DFT results

With LDA, we obtain for V<sub>2</sub>WGe<sub>6</sub>(001) [#21] (19.9 Å film) a calculated electronic band gap of 0.00 eV.
With PBE, we obtain for Hf<sub>2</sub>Cd(001) [#139] (13.7 Å film) a calculated electronic band gap of 0.00 eV.
With PBE, we obtain for InAl<sub>4</sub>GaN<sub>6</sub> [#1] a calculated electronic band gap of 2.67 eV.
Calculations on a sheet of CuHFCl [#160] (4 layers) with PBE+D3 yield a calculated electronic band gap of 0.00 eV.
With PBE, we obtain for Sn<sub>2</sub>Si<sub>3</sub>C<sub>2</sub>Ge<sub>3</sub>(010) [#8] (7.5 Å film) a calculated electronic band gap of 0.00 eV.
With PBEsol, we obtain for Zn<sub>4</sub>SSe<sub>2</sub>Te(11-20) [#156] (10.0 Å film) a calculated electronic band gap of 1.68 eV.
With PBE0@PBE, we obtain for CsO<sub>3</sub>Cl [#160] a calculated electronic band gap of 7.77 eV.
Calculations on Si<sub>2</sub>CN<sub>4</sub> [#41] with PBEsol yield a calculated electronic band gap of 4.28 eV.
With BLYP, we obtain for ThSi2-type BaGe<sub>2</sub>(110) [#141] (5.0 Å film) a calculated electronic band gap of 0.00 eV. As measured, bulk BaGe2 (orthorhombic, Pnma) has a band gap of 1.0 eV.
Calculations on HfZrCl<sub>8</sub> [#3] with r2SCAN yield a calculated electronic band gap of 4.05 eV.
Calculations on AgBiO2 [C2/m] with PBEsol yield a calculated electronic band gap of 1.02 eV.
With PBE, we obtain for SnGeS2 [Pmc21] a calculated electronic band gap of 0.89 eV.
Calculations on CrCl<sub>3</sub> [#12] with rSCAN yield a calculated electronic band gap of 2.33 eV. Measurements on CrCl3 (C2/m) find an optical gap of 3.1 eV (monoclinic layered, optical transmission).
With LDA, we obtain for a sheet of FeCoSeTe [#25] (3 layers) (remark: doubtful) a calculated electronic band gap of 0.00 eV.
With PBEsol, we obtain for monoclinic ZrO2 [P21/c] a calculated electronic band gap of 3.59 eV. Measurements on it find a band gap of 5.5 eV.
With MS2, we obtain for Ru<sub>9</sub>Hg<sub>3</sub>BC<sub>2</sub> [#164] a calculated electronic band gap of 0.00 eV.